Simulation summary

| Crystal | Symmetry | Case | Theory | Remark | Result | experiment |
|---|---|---|---|---|---|---|
| HT-LiCoO2 | - | - | GGA-PBEsol | - | V/N 7.9 Å³ per atom | volume 8.04 Å³/atom (298 K, diffraction) |
| GeBi2S2Te2 | - | two-dimensional (2D) nanosheet | HSE06@PBE | - | E_vac − E_CBM 4.59 eV | - |
| IrRhCo2 | Cm | - | PET-OMat-S (machine-learned potential) | - | Hill-averaged shear modulus G_H 123.4 GPa; Hill Young's modulus E_H 288.6 GPa; Poisson's ratio (Hill) 0.169; polycrystalline longitudinal sound velocity 4.771 km/s; isotropic aggregate V_S 3.011 km/s; elastic Debye temperature θ_D 424.0 K | - |
| Al4TeSeS2 | P3m1 | - | PBE+D3(BJ) | - | crystal density 3.236 g/cc; avg. NN distance r_NN 2.438 Å; lattice parameter a 3.725 Å; unit cell dimension c 16.17 Å; mean bond length between the Al site and its 4 nearest neighbours 2.472 Å | - |
| Sn3Se4S2 | - | two-dimensional (2D) nanosheet, +2% uniaxial strain in its plane, at right angles to a shortest lattice vector | r2SCAN meta-GGA | - | electron effective mass m* 0.35 m₀ | - |
| VNbO4 | Cmmm | -2.4% uniaxial strain along [100] | GGA-PBEsol | - | magnetic moment 0.31 μB/atom | - |
| MgZnSnO4 | Imma | +3% biaxial strain in the (001) plane | HSE06@PBE | - | calculated E_gap 3.30 eV | - |
| Pb2ZrTiO6 | R3m | - | rSCAN | doubtful: it includes the strain energy of another functional's geometry | structural energy difference relative to the Amm2 form 2.16 meV atom⁻¹ | - |